Calculated properties

crystal  symmetry  system  theory  volume [Å³ per atom]  experimental value
B3 zinc monoxide  -  uniaxial [110] strain of -2.4%  Tersoff (force field)  11.7  unstrained ZnO (P63mc): volume = 11.80 Å³/atom (diffraction)
orthorhombic InTi2Hf3  Cmmm, orthorhombic  at 3 GPa  DFT-HSE06  20.1  -
Sb3Al2N5  I-4m2  -  DFT (LDA)  14.4  -
monoclinic Sn3CaSrO8  Cm, monoclinic  -  DFT (LDA)  14.0  -
cubic AlNiMoTa  F-43m, cubic  -  DFT (LDA)  14.2  -
tetragonal Li2SrSiTe4  I-42m, tetragonal  -  DFT-HSE06  30.0  -
tetragonal dibarium silicate (Ba2SiO4)  I4/mmm, tetragonal  -  DFT-r2SCAN  14.0  Ba2SiO4 (Pnma): volume = 15.84 Å³/atom (diffraction)
orthorhombic GaSc3O6  Cmc21, orthorhombic  at 12 GPa  CHGNet 0.3.0+D3(BJ) (machine-learned potential)  10.4  -
RuNiIr  I4mm  -  optB88-vdW  13.2  -
hexagonal cadmium monoxide (CdO)  P63/mmc, hexagonal  -  DFT-HSE06  15.5  CdO (Fm-3m): volume = 12.94 Å³/atom (diffraction)
hexagonal AlNaPH  P63mc, hexagonal  -  DFT (LDA)  16.6  -
trigonal Cd3SSe2  P3m1, trigonal  -  SOGGA  26.8  -